[PBE0] K3SmGa3B12S12I (P6322): formation enthalpy = -0.92 eV atom⁻¹
[SCAN] zircon-type HoPO4: K0 = 152 GPa; vs experiment: bulk modulus = 152 GPa (zircon, single crystal, 300 K, high-pressure single-crystal XRD)
[revPBE+D3] InSb2Se4Br (C2/m): a = 20.481 angstrom, unit-cell edge length b = 3.986 angstrom, cell parameter along the c axis = 11.707 angstrom, unit-cell angle β = 118.09 degrees; vs experiment: a = 20.772, b = 4.002, c = 11.939 Å (293 K, X-ray diffraction, on the paper's own axes)
[optB88-vdW] Tl4PbTe3 (I4/mcm): calculated band gap = 0.21 eV; vs experiment: band gap = 0.19 eV (tetragonal, single crystal, ellipsometry / UV-vis diffuse reflectance)
[BEEF-vdW, with its ensemble's spread] FeB-type ZrSi: formation enthalpy = -0.93 eV atom⁻¹; vs experiment: formation enthalpy = -37 kcal/mol (FeB type, 298 K)
[revTPSS] sinoite (Si2ON2): a = 8.939 angstrom, unit-cell edge length b = 5.530 angstrom, cell parameter along the c axis = 4.870 angstrom; vs experiment: a = 8.871, b = 5.491, c = 4.85 Å (diffraction, on the paper's own axes)
[HSEsol] CaMgSi (Pnma): volume per atom = 22.4 Å^3/atom; vs experiment: volume = 22.68 Å³/atom (100 K, diffraction)
[B3LYP] paraelectric SbSI (Pnma) (remark: it relaxed far from the starting structure): a = 10.131 angstrom, unit-cell edge length b = 4.216 angstrom, cell parameter along the c axis = 11.786 angstrom; vs experiment: a = 8.533, b = 4.104, c = 10.142 Å (powder, 300 K, synchrotron XRD, on the paper's own axes)